Simulation summary

MACE-MPA-0 (machine-learned potential) run on Co₃Pd intermetallic (P6̄m2, hexagonal) finished: C44 = 70.49 GPa, polycrystalline Poisson's ratio ν (Hill average) = 0.302, polycrystalline longitudinal sound velocity = 5.634 km s⁻¹, transverse elastic wave velocity in the polycrystal = 3.000 km s⁻¹, ΘD (elastic) = 433.5 K
HSEsol run on indium gallium nitride (In₂GaN₃) (Imm2, orthorhombic) finished: calculated smallest direct gap = 1.004 eV
r2SCAN meta-GGA run on Cu₂NiAg intermetallic (F4̄3m, cubic) finished: volume per atom = 12.7 Å^3/atom
DFT (PBE) run on SnGeBi₂Sb₂S₈ (P2, monoclinic) finished: theoretical density = 5.074 g/cm^3, average nearest-neighbor distance ⟨dNN⟩ = 2.626 Å, a = 6.836 Å, cell length b = 8.216 Å, c = 6.854 Å, interaxial angle β in the conventional cell = 109.4 degrees
MACE-MPA-0 (machine-learned potential) run on gamma-TaNO, uniaxial strain ∥ [001]: +0.8% finished: energy relative to the unstrained structure = 0.701 meV/atom, uniaxial stress (tension positive) = 2.028 GPa
DFT (PBE) run on Ga₂ScBN₄ (Pm, monoclinic) finished: volume per atom = 10.7 Å^3/atom
DFT (PBEsol) run on yttrium indium gallium oxide (Y₂InGaO₆) (P6̄m2, hexagonal) finished: hole effective mass (harmonic mean over directions) = 1.148 mₑ
r2SCAN meta-GGA run on indium gallium aluminum phosphide (InGaAlP₃) (Cm, monoclinic), (100) biaxial strain, ε = -1.6% finished: a = 13.21 Å, cell length b = 3.894 Å, c = 5.522 Å, theoretical density = 3.918 g/cm^3, average nearest-neighbor distance ⟨dNN⟩ = 2.379 Å, minimum distance from P to its nearest neighbors = 2.353 Å
DFT-LDA run on SnZrWS6 (P3m1) finished: density of states within about 0.2 eV of the Fermi energy = 0.207 states/eV per atom
DFT (PBEsol) run on TaTiCN (Cm, monoclinic) finished: Ta-site bond length averaged over the 6 nearest neighbours = 2.186 Å
DFT-LDA run on tin germanide (SnGe) (I4̄m2, tetragonal), uniaxial strain ∥ [110]: +2% finished: Fermi-level density of states = 0.449 states/eV per atom, mean carrier speed at the Fermi energy = 12.61 10⁵ m/s, uniaxial stress (tension positive) = 2.179 GPa
DFT (PBEsol) run on Sc5AlN6 (C2/m) finished: theoretical density = 4.322 g/cm^3, average nearest-neighbor distance ⟨dNN⟩ = 2.178 Å, a = 10.34 Å, cell length b = 3.120 Å, c = 8.855 Å, interaxial angle β in the conventional cell = 115.4 degrees
DFT-LDA run on Cd2Zn6S6TeSe (Pm) finished: me* = 0.12 mₑ
HSE06 hybrid DFT run on MgGeN2 (P21/c), +1% biaxial strain in the (010) plane finished: calculated bandgap energy = 3.67 eV; vs experiment: MgGeN2 (Pna21): band gap = 4.28 eV (film, optical transmittance)
MACE-MPA-0 (machine-learned potential) run on B4N3P (Cm), +1.2% shear strain between [010] and [100] finished: energy relative to the unstrained structure = 0.431 meV/atom, stress in shear = 1.536 GPa
DFT (PBE) run on InGaAl2O6 (R3), -2% biaxial strain in the (10-10) plane finished: c = 13.31 Å, theoretical density = 5.622 g/cm^3, average nearest-neighbor distance ⟨dNN⟩ = 1.919 Å, minimum distance from O to its nearest neighbors = 1.870 Å, longest O–X distance (X = first-shell neighbor) = 2.326 Å, lattice strain perpendicular to the (101̄0) planes = 1.588 %